Calculated properties

crystal, space group, system, expt., theory, remark, result
Ti3MoRu4, Pmmm, -, -, DFT (PBEsol), -, DOS within ~0.2 eV of EF 0.834 states/eV per atom; GH 91.60 GPa; E_Hill 244.8 GPa; Poisson's ratio (Hill) 0.336; aggregate compressional wave velocity VP 6.288 km s⁻¹; polycrystalline transverse sound velocity 3.123 km s⁻¹
PtNi, No. 166, "+1% biaxial strain in (11-20), no Poisson relaxation", "unstrained Ni0.5Pt0.5 (alloy, Fm-3m): ordered moment = 0.28 μB (for Ni, magnetic diffuse neutron scattering)", optB86b-vdW, -, DOS within ~0.2 eV of EF 1.530 states/eV per atom; mean Fermi speed 3.189 10⁵ m/s; spin polarization P close to the Fermi level -65.60 %; maximum spin magnetic moment on a single atom 0.765 μB
HfCuGe, No. 186, at the lattice parameters of HfCuSn, -, HSE06 hybrid DFT, -, DOS within ~0.2 eV of EF 0.228 states/eV per atom
Sn2TaSe4Te2, No. 12, -1% equibiaxial strain in (001), -, MS-B86bl, -, DOS within ~0.2 eV of EF 0.482 states/eV per atom
Ba2CuAgC, P4/mmm, -, -, DFT (PBEsol), -, DOS within ~0.2 eV of EF 0.447 states/eV per atom; GH 24.44 GPa; E_Hill 63.04 GPa; elastic modulus C11 96.81 GPa; elastic modulus C12 18.06 GPa; elastic modulus C13 17.40 GPa
Mg2Ir3Sb, No. 164, -, -, optPBE-vdW, "doubtful: the average over energy may be far from the value at the Fermi level itself, and can even change the other way", DOS within ~0.2 eV of EF 0.509 states/eV per atom
Ti6Ga2C, No. 123, "+2% [001] uniaxial strain, lateral dimensions fixed", -, rMS-RPBEl, -, DOS within ~0.2 eV of EF 0.992 states/eV per atom
Ta3Nb, No. 63, -, -, r²SCAN-L, -, DOS within ~0.2 eV of EF 1.329 states/eV per atom
Ti3MoC2As2, No. 156, -, -, PBEsol+SOC, -, DOS within ~0.2 eV of EF 0.241 states/eV per atom
FeGa2Te4, P-42m, "-3.6% uniaxial strain along [001], other dimensions held", -, WC, not the ground state, DOS within ~0.2 eV of EF 0.348 states/eV per atom; spin polarization P close to the Fermi level -72.68 %; maximum spin magnetic moment on a single atom 3.023 μB
LaV2CoIr, No. 63, at the lattice parameters of LaTi2CoIr, -, DFT (PBEsol), -, DOS within ~0.2 eV of EF 0.822 states/eV per atom
ZrAuGe2, No. 129, -, -, r²SCAN+D3(BJ)+SOC, -, DOS within ~0.2 eV of EF 0.411 states/eV per atom
Mg6IrAg2, P-3m1, -, -, r2SCAN meta-GGA, -, DOS within ~0.2 eV of EF 0.354 states/eV per atom
RhSn2, I4/mcm, +3% biaxial strain in the (110) plane, -, DFT-LDA, -, DOS within ~0.2 eV of EF 0.419 states/eV per atom; energy relative to the unstrained structure 21.68 meV per atom; mean biaxial stress (tension positive) 5.936 GPa
TiAu5, No. 65, at 5 gigapascals, -, r2SCAN meta-GGA, -, DOS within ~0.2 eV of EF 0.541 states/eV per atom; spin polarization P close to the Fermi level 26.38 %; maximum spin magnetic moment on a single atom 0.784 μB
In2Al2NSb3, No. 156, -, -, r2SCAN meta-GGA, -, DOS within ~0.2 eV of EF 0.137 states/eV per atom